{"compound": "SiH3Cl/Cu(111), clean surface", "system": "associative (non-dissociative) adsorption at 1.14 nm⁻²", "method": "r²SCAN+rVV10", "remark": "at best metastable, as a reacted form is lower in r2SCAN+rVV10", "net Bader charge on the adsorbate [e]": -0.18, "work function change on adsorption [eV]": -0.19}
{"compound": "Co(CO)3 adsorbed on Si-terminated CoSi2(111) precovered with 2.7 Co per nm²", "system": "A = 1.12 nm²", "method": "rev-vdW-DF2", "net Bader charge on the adsorbate [e]": -0.79, "work function change on adsorption [eV]": 1.00, "highest harmonic wavenumber of the adsorbate [cm-1]": 1883}
{"compound": "(101) surface of α-cristobalite SiO2 with a single-silanol density of 4.9 nm⁻²", "system": "N atom (in Br2H2HfN; bonded to 2 H and Hf; accepting an H bond from O) of the adsorbed product of the step O-HfBr3* + NH3 → O-HfBr2(NH2)* + HBr (earlier: HfBr4 binds at O-H and loses Br as HBr), 0.61 nm⁻² coverage", "method": "r²SCAN ΔSCF on r²SCAN+rVV10 geometries", "remark": "not checked against measurements; the product may have lower forms", "core-level N 1s binding-energy shift (relative to N bonded to 3 H in gaseous NH3) [eV]": -1.63, "initial-state part of the N 1s shift (relative to N bonded to 3 H in gaseous NH3) [eV]": 0.66, "final-state (screening) part of the N 1s shift (relative to N bonded to 3 H in gaseous NH3) [eV]": -2.29}
{"compound": "elementary step Si2Cl6* → SiCl2SiCl3* + Cl* on NiSi(111) (Ni/Si termination, Si precoverage 2.6 nm⁻²)", "system": "A = 1.16 nm²", "method": "harmonic transition-state theory on RPBE//rev-vdW-DF2", "log10 of the backward rate constant in s⁻¹ (300 °C, per site at unit coverages)": -1.8, "log10 of the reaction probability per collision from the gas (300 °C)": -15.3}
{"compound": "amorphous In-Ga oxide (In:Ga = 1:2)", "system": "O atom (neighbours Ga at 1.81 Å (which has 4 O), Ga at 1.87 Å (6 O), Ga at 1.93 Å (5 O)), defect-free, quenched sample 2", "method": "LAK ΔSCF on r²SCAN geometries", "remark": "not checked against measurements; a learned potential made the glass", "core-level O 1s binding-energy shift (relative to its element's mean in the defect-free film) [eV]": 0.24}
{"compound": "MgO", "system": "Hf_Mg, net charge +2 e", "method": "HSE06 hybrid DFT", "on-site force constant of Hf (in any direction) [eV/Å²]": 29.5}
{"compound": "TaBr4* → TaBr3* + Br* on the Si-terminated TaSi2(10-12) surface", "method": "optB88-vdW//rev-vdW-DF2", "remark": "the same calculation in rev-vdW-DF2 missed its lab check", "activation barrier from the adsorbed reactant [eV]": 0.02}
{"compound": "bare TiN(100) surface", "system": "RuO4 adsorbed on a full inhibitor layer of butylphosphonic acid (bound by BuPO3H2 → PC4H10O3* + ½ H2; 5.6 per nm²), supercell area 1.78 nm², p_gas = 10 Pa", "method": "transition-state theory on optB88-vdW//r²SCAN+rVV10", "remark": "not checked against measurements; its electronic state is in doubt; the adsorbed precursor is ionized, so this holds only at about one per cell; with estimated vibrations", "log10 of the equilibrium fractional coverage by the intact molecule, ignoring reactions (250 °C)": -4.3}
{"compound": "Al2La", "space_group": "Fd-3m", "system": "0.2 at.% excess Al", "method": "RPBE + transition-state theory with r²SCAN vibrations", "remark": "the same calculation in r2SCAN missed its lab check on diffusion in compounds; a lower path may exist", "Arrhenius activation energy at 300 °C of the net-transport (not tracer) diffusivity of Al [eV]": 1.53, "log10 of the net-transport (not tracer) diffusivity of Al in cm²/s at 100 °C": -27.7, "log10 of the net-transport (not tracer) diffusivity of Al in cm²/s at 300 °C": -20.5, "log10 of the net-transport (not tracer) diffusivity of Al in cm²/s at 400 °C": -18.5}
{"compound": "low-density amorphous InGaZnO4 (4.75 g/cm³) with one O atom replaced by F", "system": "O site originally coordinated by three Zn at 1.95, 2.00 and 2.05 Å and one In at 2.06 Å", "method": "DD-PBE0", "remark": "a learned potential made the glass; not checked against measurements; one site in one model", "transition level below conduction band (+1/-1) [eV]": -0.34}
{"compound": "gas-phase silyl group transfer between WBr5 and SiH4 producing W(SiH3)Br4 and HBr", "method": "transition-state theory with Eckart tunneling on PW6B95-D3(BJ)//ωB97X-D3(BJ)", "remark": "not checked against measurements; a structure keeps a stray imaginary mode; strong spin-orbit coupling is left out", "log10 of the rate constant in cm³ molecule⁻¹ s⁻¹ (100 °C, high-pressure limit)": -25.8, "log10 of the rate constant in cm³ molecule⁻¹ s⁻¹ (200 °C, high-pressure limit)": -23.0, "log10 of the rate constant in cm³ molecule⁻¹ s⁻¹ (300 °C, high-pressure limit)": -21.2, "log10 of the rate constant in cm³ molecule⁻¹ s⁻¹ (400 °C, high-pressure limit)": -19.9}
{"compound": "TiSi2", "space_group": "Fddd, #70", "system": "C54 crystal structure, unit cell chosen so that b_0 < a_0 < c_0", "method": "r2SCAN meta-GGA", "lattice constant a [Å]": 8.234, "lattice constant b [Å]": 4.782, "lattice constant c [Å]": 8.514, "measured": "a = 4.8, b = 8.268, c = 8.552 Å (diffraction, on the paper's own axes)"}
{"compound": "amorphous Si3N4 with 4.3 NH2 and 4.3 NH per nm²", "system": "reaction butanal → C4H8O* (in which the surface's Si-N bond parts), 1.16 nm² cell", "method": "optB88-vdW//r²SCAN+rVV10", "remark": "not checked against measurements; its edge-sharing tetrahedra may be unusually reactive; one patch of a glass that a learned potential made; the slab has a lower form", "reaction energy (from the separated reactants to the adsorbed products) [eV]": -1.55}
{"compound": "an extra N atom in amorphous Ta4N5", "system": "in one cell, at the highest saddle of the easiest endless path, with nearby atoms N 1.47, Ta 2.04, Ta 2.20, Ta 2.32, Ta 2.49 Å away, without zero-point energy", "method": "r2SCAN meta-GGA", "remark": "not checked against measurements; exchange with the host's own atoms wasn't searched, and may be easier; for H in metallic glasses such barriers are mostly above the measured ones; a learned potential made the glass", "activation energy of permeation (per atom, from N2 gas) [eV]": 2.20, "activation energy of diffusion [eV]": 3.98}
{"compound": "the reaction POF3* → PF3* + O* on Ir(111) precovered with 2.9 PF3 per nm²", "system": "1.03 nm² cell", "method": "r²SCAN+rVV10//rev-vdW-DF2", "remark": "the same calculation in rev-vdW-DF2 missed its lab check on clean surfaces' barriers", "activation barrier from the adsorbed reactant [eV]": 0.10, "reverse activation barrier from the separately adsorbed products [eV]": 0.77, "energy of the transition state less that on the clean surface, both relative to the gas [eV]": -0.06}
{"compound": "F_O in amorphous In-Ga oxide (In:Ga = 2:1)", "system": "O site originally coordinated by Ga (1.90 Å) and two In (2.03 and 2.18 Å)", "method": "HSE06 hybrid DFT", "remark": "a learned potential made the glass; not checked against measurements; one site in one model; includes a lasting rearrangement of the glass", "transition level below conduction band (+1/-1) [eV]": -0.91}
{"compound": "Al monomer on Al(110)", "method": "transition-state theory on r²SCAN+rVV10", "remark": "this method missed its lab check on barriers", "rate per path of hopping in the easiest direction (25 °C) [s⁻¹]": 190, "rate per path of hopping in the easiest direction (100 °C) [s⁻¹]": 23000, "rate per path of hopping in the easiest direction (250 °C) [s⁻¹]": 5.5e+06, "rate per path of hopping in the easiest direction (400 °C) [s⁻¹]": 1.1e+08}
{"compound": "gaseous SiCl(OH)", "system": "name: chloro(hydroxo)silicon", "method": "ωB97M-V without VV10//ωB97X-D3(BJ)", "dipole moment [D]": 0.77}
{"compound": "WSi2", "space_group": "I4/mmm, #139", "system": "random vacancies on the Si sublattice, 3.2 defects per 100 lattice sites, i.e. 5% of the Si sublattice", "method": "LDA on PBEsol geometries", "density of states at the Fermi level [states/(eV atom)]": 0.37}
{"compound": "elementary step CHCNCH* + * → CHNC* + CH* on Ru(10-11)", "method": "RPBE//rev-vdW-DF2", "activation barrier from the adsorbed reactant [eV]": 0.66}
{"compound": "the reaction cyclo[CCHCHCHCH]* → CHCHCHCHC* on Al/Rh-terminated RhAl(110)", "method": "RPBE//rev-vdW-DF2", "remark": "the saddle has no imaginary mode on a rigid slab", "activation barrier from the adsorbed reactant [eV]": 1.19}
{"compound": "monoclinic ZrO2", "space_group": "P21/c", "system": "Au on Zr's site, in its lowest form at each charge", "method": "HSE06 hybrid DFT", "remark": "not checked against measurements", "transition level above valence band (+1/-1) [eV]": 1.39, "pressure coefficient of the transition level's height above the valence band (+1/-1) [meV/GPa]": 12, "pressure coefficient of the transition level's depth below the conduction band (+1/-1) [meV/GPa]": -16}
{"compound": "hydroxylated monoclinic HfO2(-111) with 2.3 terminal OH, 2.3 bridging OH and 2.3 H2O per nm²", "system": "etch step *Hf + *OH + HF(g) + HF(g) → *Hf-F + HF(g) + H2O(g) (HF turning OH into H2O, with a second HF as the proton's relay), cell area 1.31 nm²", "method": "ωB97M-V//r²SCAN+rVV10", "remark": "not checked against measurements; a barrierless path may exist; a higher saddle may lie on the way; a lower path may exist; the saddle covers only a later part of the step", "activation barrier (from the start of the path) [eV]": 0.03, "transition-state energy (relative to the separated reactants) [eV]": -2.27}
{"compound": "gas-phase dissociative electron attachment e⁻ + Al(MeCp)Me2 → AlMe2 + MeCp⁻", "method": "ωB97M-V//ωB97X-D3(BJ)", "remark": "not checked against measurements", "thermochemical threshold energy at 0 K [eV]": 1.87}
{"compound": "amorphous In-Zn oxide (In:Zn = 1:1)", "system": "In atom (bonded to 6 O; to 5 O without the defect; 2.89 Å from the defect) at interstitial H (charge +1; as a hydroxyl; nearest metals In at 2.6 Å, Zn at 2.6 Å, In at 2.7 Å, In at 2.9 Å and In at 3.0 Å)", "method": "r2SCAN meta-GGA", "remark": "not checked against measurements; a learned potential made the glass; includes a lasting rearrangement of the glass; without the cell's charged background, about 0.2 eV higher per unit of positive charge; with the core hole its sign may differ", "initial-state In 1s binding-energy shift (relative to its element's mean in the defect-free film) [eV]": 0.37, "initial-state In 1s binding-energy shift (relative to the same atom without the defect) [eV]": 0.13}
{"compound": "rutile (TiO2)", "system": "Cu_i", "method": "r²SCAN with HSE06 band edges", "remark": "a further charge may be stable; a lower state may be missing", "highest stable charge [e]": 3, "lowest stable charge [e]": 0.00}
{"compound": "conversion of MoCl2* and H* into MoCl* and HCl* over the silicon-terminated (10-11) facet of hexagonal MoSi2", "method": "rev-vdW-DF2", "remark": "this method missed its lab check; a bond is so stretched that an adsorbate may be little more than its pieces; the saddle is only one stage's, and another may be higher; the path may not begin at the reactant's pose; DFT didn't follow the whole path", "activation barrier from the separately adsorbed reactants [eV]": 1.23}
{"compound": "gas-phase dissociative electron attachment e⁻ + MoOCl(OEt) → MoOCl⁻ + OEt", "method": "PBE0-D3(BJ)//ωB97X-D3(BJ)", "remark": "not checked against measurements; a ground state's spin is unsure; a structure keeps a stray imaginary mode", "thermochemical threshold energy at 0 K [eV]": 2.67}
{"compound": "SiH2* → SiH* + H* on the Si-terminated Mo3Si(110) surface", "method": "harmonic transition-state theory on optB88-vdW//rev-vdW-DF2", "remark": "the same calculation in rev-vdW-DF2 missed its lab check on barriers", "log10 of the forward rate constant in s⁻¹ (200 °C)": 10.1, "log10 of the forward rate constant in s⁻¹ (300 °C)": 10.7, "log10 of the forward rate constant in s⁻¹ (400 °C)": 11.1}
{"compound": "Al7BN8", "space_group": "Cm, #8", "system": "Zn_Al, atomically ordered alloy, substitution at the 4b Wyckoff site, 4 neighbouring N atoms, average site–N distance 1.90 Å", "method": "HSE06 hybrid DFT", "remark": "the host's gap may be too narrow; not checked against measurements", "transition level above valence band (+2/-1) [eV]": 1.18, "transition level below conduction band (+2/-1) [eV]": 3.88}
{"compound": "CaF2(111) slab", "system": "reaction CaCl2* → Ca vacancy + CaCl2(g) at a top Ca atom (originally bonded to 7 F), cell area 1.52 nm²", "method": "ωB97M-V//r²SCAN+rVV10", "remark": "not checked against measurements", "desorption energy of the etch product [eV]": 6.44}
{"compound": "NH2* + O* → NH* + OH* step on the (0001) surface of Co", "method": "r²SCAN+rVV10//rev-vdW-DF2", "remark": "the same calculation in rev-vdW-DF2 missed its lab check", "activation barrier from the separately adsorbed reactants [eV]": 0.69}